Calculated properties

compound & space group & measured & method & volume [Å³/atom] \\
\hline
Mg3Nb2O8 & R-3m & - & r2SCAN & 11.9 \\
alpha-cristobalite GaPO$_{4}$ & - & volume = 13.89 Å³/atom (diffraction) & HSE06 & 14.9 \\
orthorhombic Ni$_{4}$Nb$_{2}$O$_{9}$ & Pbcn, No. 60 & volume = 10.57 Å³/atom (diffraction) & PBEsol & 10.2 \\
La$_{2}$N$_{2}$S & C2/c, No. 15 & - & HSE06 & 18.9 \\
Lu$_{2}$CdS$_{4}$ thiospinel & - & volume = 23.41 Å³/atom (diffraction) & r2SCAN & 24.2 \\
HoPtGa & Pnma, No. 62 & - & r2SCAN & 19.1 \\
LiGe & I41/a & volume = 17.23 Å³/atom (293 K, diffraction) & r2SCAN+rVV10 & 16.9 \\
La2Ni2In & Pbam & - & r2SCAN & 22.9 \\